Q: What does HSE06 give for the zirconium titanium platinum silicide ZrTi2Pt3Si3 in P3m1 (+2% equibiaxial strain in (0001))?
A: The lattice constant a is 4.271 Å, the lattice constant c is 10.14 Å, the density is 8.873 g/cm³, the mean distance to the nearest neighbour is 2.527 Å, the shortest distance from Ti to its first shell of neighbours is 2.504 Å and the longest distance from Ti to its first shell of neighbours is 2.594 Å.

Task: estimate the PBEsol result for the plutonium cobalt silicide PuCo2Si2 in Fmmm.
Answer: lattice constant a 5.387 Å, lattice constant b 5.398 Å, lattice constant c 9.745 Å, density 9.801 g/cm³, mean distance to the nearest neighbour 2.395 Å and shortest distance from Si to its first shell of neighbours 2.253 Å

In the lab, Ga2Te3 (sphalerite, F-43m) shows a density of 5.75 g/cm³.
Task: estimate the PBEsol result for the gallium telluride Ga2Te3 in Imm2.
Answer: lattice constant a 4.142 Å, lattice constant b 12.43 Å, lattice constant c 5.943 Å, density 5.666 g/cm³ and mean distance to the nearest neighbour 2.599 Å

Task: estimate the r2SCAN result for Zr2Ti5C3N4 in R3m (-1.2% equibiaxial strain in (0001)).
Answer: lattice constant a 3.074 Å, lattice constant c 53.49 Å, density 5.849 g/cm³, mean distance to the nearest neighbour 2.157 Å, shortest distance from Zr to its first shell of neighbours 2.240 Å and longest distance from Zr to its first shell of neighbours 2.304 Å

Experiment gives TaS2 (hexagonal, P63/mmc) at ambient pressure a density of 6.86 g/cm³.
Task: estimate the r2SCAN+D3(BJ) result for the tantalum sulfide TaS2 in R-3m (at p = 4 GPa).
Answer: lattice constant a 3.318 Å, lattice constant c 17.36 Å, density 7.375 g/cm³, mean distance to the nearest neighbour 2.449 Å, shortest distance from Ta to its first shell of neighbours 2.449 Å and longest distance from Ta to its first shell of neighbours 2.449 Å

Task: estimate the r2SCAN result for intermetallic NbSn in I4/mmm (-0.8% axial strain in the [001] direction).
Answer: lattice constant a 3.468 Å, lattice constant c 14.95 Å, density 7.819 g/cm³, mean distance to the nearest neighbour 2.873 Å, shortest distance from Sn to its first shell of neighbours 2.894 Å and longest distance from Sn to its first shell of neighbours 3.016 Å

Q: What does r2SCAN give for Cu2HgSnS2Te2 in C2?
A: The lattice constant a is 12.99 Å, the lattice constant b is 5.907 Å, the lattice constant c is 5.924 Å, the density is 6.227 g/cm³, the mean distance to the nearest neighbour is 2.436 Å and the β of the conventional cell is 116.0 °.

Task: estimate the r2SCAN result for Ag2CuPTe4 in I-4.
Answer: lattice constant a 6.301 Å, lattice constant c 11.58 Å, density 5.929 g/cm³ and mean distance to the nearest neighbour 2.595 Å

As measured, unstrained CeSF (PbFCl type, P4/nmm) has a = 4 Å (X-ray powder diffraction). As measured, unstrained CeSF (tetragonal PbFCl type, P4/nmm) has a density of 5.62 g/cm³ (298 K, directly measured, not X-ray).
Task: estimate the PBEsol result for CeSF in P4/nmm (+0.75% equibiaxial strain in (001)).
Answer: lattice constant a 3.910 Å, lattice constant c 6.851 Å, density 6.062 g/cm³, mean distance to the nearest neighbour 2.633 Å, shortest distance from S to its first shell of neighbours 2.834 Å and longest distance from S to its first shell of neighbours 3.435 Å

Q: What does HSE06+D3 give for PdN2F14 in I4/m (+4.5% equibiaxial strain in (001))?
A: The lattice constant a is 7.220 Å, the lattice constant c is 8.788 Å, the density is 2.903 g/cm³, the mean distance to the nearest neighbour is 1.558 Å, the shortest distance from Pd to its first shell of neighbours is 1.908 Å and the longest distance from Pd to its first shell of neighbours is 1.915 Å.

In experiments on LiLa2NbO6 (P21/c), a = 5.616, b = 5.767 Å (293 K, neutron powder diffraction, on the paper's own axes).
Q: What does HSE06 give for LiLa2NbO6 in P21/c?
A: The lattice constant a is 5.602 Å, the lattice constant b is 5.797 Å, the lattice constant c is 9.682 Å, the density is 6.106 g/cm³, the mean distance to the nearest neighbour is 2.076 Å and the β of the conventional cell is 125.0 °.

Q: What does r2SCAN give for Sn2Si2CGe3 in Cmm2?
A: The lattice constant a is 7.698 Å, the lattice constant b is 7.891 Å, the lattice constant c is 5.603 Å, the density is 5.108 g/cm³, the mean distance to the nearest neighbour is 2.234 Å and the shortest distance from Sn to its first shell of neighbours is 2.311 Å.

Q: What does r2SCAN give for Hf2NiCu3AlGa in P3m1 (at p = 5 GPa)?
A: The lattice constant a is 4.098 Å, the lattice constant c is 15.64 Å, the density is 10.26 g/cm³, the mean distance to the nearest neighbour is 2.491 Å, the shortest distance from Hf to its first shell of neighbours is 2.570 Å and the longest distance from Hf to its first shell of neighbours is 3.137 Å.

As measured, C52H32N6 (P-1) has a = 8.654, b = 8.868, c = 14.316 Å (single crystal, 295 K, single-crystal X-ray diffraction, on the paper's own axes).
Q: What does HSE06+D3 give for C52H32N6 in P-1?
A: The lattice constant a is 8.500 Å, the lattice constant b is 8.728 Å, the lattice constant c is 14.40 Å, the density is 1.325 g/cm³, the mean distance to the nearest neighbour is 1.162 Å and the shortest distance from C to its first shell of neighbours is 1.079 Å.

Task: estimate the PBEsol result for intermetallic FeCoNi2 in Pmm2.
Answer: lattice constant a 3.478 Å, lattice constant b 3.491 Å, lattice constant c 6.959 Å, density 9.124 g/cm³, mean distance to the nearest neighbour 2.450 Å and shortest distance from Co to its first shell of neighbours 2.445 Å

Task: estimate the PBEsol result for intermetallic Ir2Co7Ni in P3m1 (at p = 5 GPa).
Answer: lattice constant a 2.550 Å, lattice constant c 19.86 Å, density 12.70 g/cm³, mean distance to the nearest neighbour 2.431 Å, shortest distance from Ir to its first shell of neighbours 2.550 Å and longest distance from Ir to its first shell of neighbours 2.573 Å

Task: estimate the HSE06 result for Ga2Al2NP3 in P3m1 (+1.5% axial strain in the [0001] direction).
Answer: lattice constant a 3.661 Å, lattice constant c 12.31 Å, density 3.488 g/cm³, mean distance to the nearest neighbour 2.200 Å, shortest distance from P to its first shell of neighbours 2.298 Å and longest distance from P to its first shell of neighbours 2.390 Å

Q: What does r2SCAN+D3(BJ) give for NbPt3S3Se5 in P3m1 (+1.5% axial strain in the [0001] direction)?
A: The lattice constant a is 3.593 Å, the lattice constant c is 22.51 Å, the density is 7.717 g/cm³, the mean distance to the nearest neighbour is 2.479 Å, the shortest distance from S to its first shell of neighbours is 2.409 Å and the longest distance from S to its first shell of neighbours is 2.410 Å.

Task: estimate the r2SCAN result for ordered Hf1.5Ti0.5Pt3 in Amm2.
Answer: lattice constant a 4.842 Å, lattice constant b 4.844 Å, lattice constant c 14.59 Å, density 17.03 g/cm³ and mean distance to the nearest neighbour 2.719 Å

Q: What does r2SCAN give for Fe3CoPd2Ni6 in P4mm?
A: The lattice constant a is 3.628 Å, the lattice constant c is 10.67 Å, the density is 9.358 g/cm³, the mean distance to the nearest neighbour is 2.493 Å, the shortest distance from Pd to its first shell of neighbours is 2.566 Å and the longest distance from Pd to its first shell of neighbours is 2.674 Å.

Experimentally, Tl2GeSe3 (P-1) has a = 6.925, b = 6.934, c = 8.771 Å (X-ray diffraction, on the paper's own axes). Experimentally, unstrained Tl2GeSe3 (triclinic, P-1) has a density of 6.81 g/cm³ (X-ray density).
Task: estimate the r2SCAN result for Tl2GeSe3 in P-1 (-0.75% equibiaxial strain in (001)).
Answer: lattice constant a 6.948 Å, lattice constant b 7.015 Å, lattice constant c 8.859 Å, density 6.594 g/cm³, mean distance to the nearest neighbour 2.610 Å and shortest distance from Ge to its first shell of neighbours 2.317 Å

Task: estimate the HSE06 result for HgZn5S5Se in P3m1 (-0.8% uniaxial strain along [0001]).
Answer: lattice constant a 3.924 Å, lattice constant c 19.22 Å, density 4.969 g/cm³, mean distance to the nearest neighbour 2.370 Å, shortest distance from Se to its first shell of neighbours 2.433 Å and longest distance from Se to its first shell of neighbours 2.460 Å

Experiment gives unstrained NbO (Pm-3m) a density of 7.3 g/cm³ (X-ray). Experiment gives unstrained NbO (cubic, Pm-3m) a = 4.211 Å.
Q: What does r2SCAN give for the niobium oxide NbO in Pm-3m (-1.5% axial strain in the [111] direction)?
A: The lattice constant a is 4.209 Å, the density is 7.277 g/cm³, the mean distance to the nearest neighbour is 2.105 Å, the shortest distance from O to its first shell of neighbours is 2.105 Å, the longest distance from O to its first shell of neighbours is 2.105 Å and the mean transverse strain is 0.452 %.

Task: estimate the r2SCAN result for the tin telluride Sn3Te4 in C2/m (at p = 4.5 GPa).
Answer: lattice constant a 16.12 Å, lattice constant b 4.094 Å, lattice constant c 7.177 Å, density 6.781 g/cm³, mean distance to the nearest neighbour 2.975 Å and mean distance from the Sn site to its first shell of neighbours 3.247 Å